Computed values

Within PET-MAD-S 1.6 (machine-learned potential), orthorhombic Ga3Al2Sb2As3 in Imm2, #44 is found to have a shear modulus (Hill average) of 35.75 GPa, a Young's modulus (Hill average) of 89.18 GPa, a Poisson's ratio (Hill average) of 0.247, a Vickers hardness (empirical estimate) of 5.398 GPa, a longitudinal speed of sound in a polycrystal of 4.698 km/s and a transverse speed of sound in a polycrystal of 2.722 km/s.
Within LDA (VWN), trigonal Pb3SiSe in P3m1, #156 is found to have a density of states within about 0.2 eV of the Fermi level of 0.367 states/eV per atom.
Within DFT (PBE), trigonal SnSi5C4Ge2 in P3m1, #156 (+1.5% biaxial strain in the (10-10) plane) (remark: doubtful) is found to have an energy relative to the unstrained cell of 5.633 meV/atom.
chalcopyrite AgAlSe2 in I-42d was studied in PET-MAD-S 1.6 (machine-learned potential), where its volume equals 24.6 Å³/atom. In experiments on it, the volume is 23.83 Å³/atom (diffraction).
tetragonal Co2PtPdSi2 in P-4m2, #115 was studied in DFT (PBE), where its calculated band gap equals 0.00 eV.
cubic niobium nitride (NbN) in Fm-3m, #225 was studied in revPBE, where its density of states within about 0.2 eV of the Fermi level equals 0.477 states/eV per atom.
monoclinic aluminum phosphate (AlPO4) in P2_1, #4 (-1.5% biaxial strain in the (010) plane) was studied in MACE-MPA-0 (machine-learned potential), where its volume equals 15.9 Å³/atom. Experimentally, unstrained AlPO4 (P3221) has a volume of 12.88 Å³/atom (298 K, diffraction).
Within MACE-MPA-0 (machine-learned potential), Cu2ZnHfSe4 in I-4 is found to have an energy of formation of -0.61 eV/atom.
Within PBE+D3(BJ), trigonal WVS2Te2 in P3m1, #156 (+1.5% biaxial strain in the (0001) plane) is found to have a volume of 20.6 Å³/atom.
Within DFT (PBE), Ta3AlC2 MAX phase (+2.4% biaxial strain in the (10-10) plane) is found to have a density of states within about 0.4 eV of the Fermi level of 0.221 states/eV per atom, an energy relative to the unstrained cell of 21.07 meV/atom and a mean in-plane stress, positive in tension of 10.27 GPa.
monoclinic zirconium silicate (ZrSiO4) in Cm, #8 was studied in DFT (PBEsol), where its volume equals 23.4 Å³/atom. Experiment gives ZrSiO4 (I41/amd) a volume of 10.86 Å³/atom (diffraction).
Ge3N4 in I-43d was studied in DFT (PBEsol), where its volume equals 11.4 Å³/atom.